Calculated properties

Q: What does HSE06 give for InCo<sub>4</sub>Y (space group F-43m, cubic)?
A: The calculated band gap is 0.00 eV.

Q: What does r²SCAN give for MnCo3 (space group P4/mmm)?
A: The volume is 11.6 Å³/atom.

Q: What does r2SCAN+rVV10 give for K2PdI4 (space group I4/mmm)?
A: The mean Bader basin volume (K) is 22.5 Å³, the mean Bader basin volume (Pd) is 25.5 Å³ and the mean Bader basin volume (I) is 49.7 Å³.

Q: What does r²SCAN give for NiTaSi (space group Pnma, orthorhombic)?
A: The elastic constant (C11) is 391 GPa, the elastic constant (C12) is 183 GPa, the elastic constant (C13) is 132 GPa, the elastic constant (C22) is 350 GPa, the elastic constant (C23) is 194 GPa and the elastic constant (C33) is 383 GPa.

Task: estimate the r²SCAN result for Ca2Zn5In (space group Cmcm).
Answer: states at the Fermi level per eV per atom of its element (Ca 3d) 0.65, states at the Fermi level per eV per atom of its element (Zn 3d) 0.008, states at the Fermi level per eV per atom of its element (In 5s) 0.029 and states at the Fermi level per eV per atom of its element (In 5p) 0.72

Task: estimate the r2SCAN+U result for TiO (space group P1, triclinic).
Answer: bulk modulus 156 GPa

Q: What does r²SCAN give for CdKB<sub>3</sub>O<sub>6</sub> (space group C2/c, monoclinic)?
A: The volume is 13.0 Å³/atom.
Experiment gives it a volume of 12.95 Å³/atom (298 K, diffraction).

Task: estimate the r²SCAN result for Pt<sub>5</sub>IrRh<sub>4</sub> (space group P-1, triclinic).
Answer: elastic constant (C11) 461 GPa, elastic constant (C12) 195 GPa, elastic constant (C13) 202 GPa, elastic constant (C22) 450 GPa, elastic constant (C23) 211 GPa and elastic constant (C33) 446 GPa

Q: What does r²SCAN give for ZnAu<sub>6</sub>Ba<sub>2</sub>Si (space group Fm-3m, cubic)?
A: The interband ε2 (0.5 eV) is 45, the interband ε2 (0.75 eV) is 58, the interband ε2 (1 eV) is 25, the interband ε2 (1.25 eV) is 11, the interband ε2 (1.5 eV) is 6.9 and the interband ε2 (2 eV) is 5.1.

Task: estimate the r²SCAN result for Au<sub>2</sub>PtY (space group I-4m2, tetragonal).
Answer: mean Bader basin volume (Y) 13.1 Å³, mean Bader basin volume (Pt) 21.0 Å³ and mean Bader basin volume (Au) 20.4 Å³

Task: estimate the r²SCAN result for Cu<sub>4</sub>MgAs<sub>2</sub> (space group P4<sub>2</sub>/mnm, tetragonal).
Answer: unscreened plasma energy of free electrons 3.22 eV, least unscreened plasma energy over polarisations 2.61 eV, lowest plasmon 16.74 eV, sunlight absorbed by an opaque piece 50 %, daylight through a 10 nm film 16 % and width of hyperbolic range 0.00 eV

Q: What does r2SCAN+rVV10 give for LuBr<sub>2</sub>Cl (space group C2, monoclinic)?
A: The nearest neighbours (Lu–Cl) is 2.59 Å and the nearest neighbours (Lu–Br) is 2.73 Å.